GGA-PBEsol gives Al4SnSb (space group #123) a formation energy of 0.20 eV per atom.

GGA-PBEsol gives CdHfN2 (space group #141) a formation energy of -0.80 eV per atom.

GGA-PBEsol predicts that Mg2ScPb (space group #123) has a formation energy of -0.29 eV per atom.

DFT-LDA gives BaYSb (space group #129) (remark: doubtful: it includes the strain energy of another functional's geometry) a formation energy of -0.85 eV per atom.

GGA-PBEsol predicts that CdZnTe2 (space group Pmc21) has a formation energy of -0.38 eV per atom.

LAK gives Sc2IrCo (space group Fm-3m) a formation energy of -0.81 eV per atom.

DFT-LDA gives MoFe2GaN (space group #123) (remark: doubtful: it includes the strain energy of another functional's geometry) a formation energy of -0.44 eV per atom.

PET-OMat-S (machine-learned potential) gives Nb2Cu (space group I4/mcm) a formation energy of 0.11 eV per atom.

HSE predicts that Ba2Ag2Bi2SeS5 (space group #6) has a formation energy of -0.98 eV per atom.

GGA-PBEsol gives RbNaIn2Si2 (space group #99) a formation energy of 0.04 eV per atom.

PET-OMAD-S (machine-learned potential) predicts that CsLiTeBr4Cl2 (space group C2) has a formation energy of -1.15 eV per atom.

rSCAN predicts that VPd2Pt (space group #123) (remark: doubtful: it includes the strain energy of another functional's geometry) has a formation energy of -0.37 eV per atom.

BEEF-vdW predicts that titanium monosulphide (space group #63) has a formation energy of -1.42 eV per atom. When TiS (P63/mmc) is measured, the formation enthalpy is -65 kcal/mol (298 K).

r²SCAN gives Cu3Pt (space group #139) a formation energy of -0.14 eV per atom. Experimentally, Cu3Pt (Pm-3m) has a formation enthalpy of -43.19 kJ/mol (powder, direct synthesis calorimetry).

PET-OMAD-S (machine-learned potential) gives Ga4AlAsP4 (space group #160) a formation energy of -0.41 eV per atom.

LAK predicts that LaMnFeGe2 (space group #119) (remark: doubtful: it includes the strain energy of another functional's geometry) has a formation energy of -0.44 eV per atom.

N12 gives SrLa2Zn3 (space group #123) a formation energy of -0.21 eV per atom.

DFT-LDA gives LiTi2As3 (space group #115) a formation energy of -0.70 eV per atom.

r²SCAN predicts that Ti6Al2C (space group Fm-3m) has a formation energy of -0.48 eV per atom.

DFT-LDA gives disodium tin trioxide (space group #15) a formation energy of -1.90 eV per atom. In the lab, Na2SnO3 (phase not stated) shows a formation enthalpy of -276 kcal/mol (298 K).

SevenNet-0 (machine-learned potential) predicts that In5AlN6 (space group #146) has a formation energy of -0.17 eV per atom.

BLYP gives TiAgZnAl (space group #47) a formation energy of -0.16 eV per atom.

rMS-RPBEl gives MgNbIrNi (space group #216) a formation energy of -0.32 eV per atom.

PET-OMat-S (machine-learned potential) predicts that TaGaAs (space group P4/nmm) has a formation energy of -0.31 eV per atom.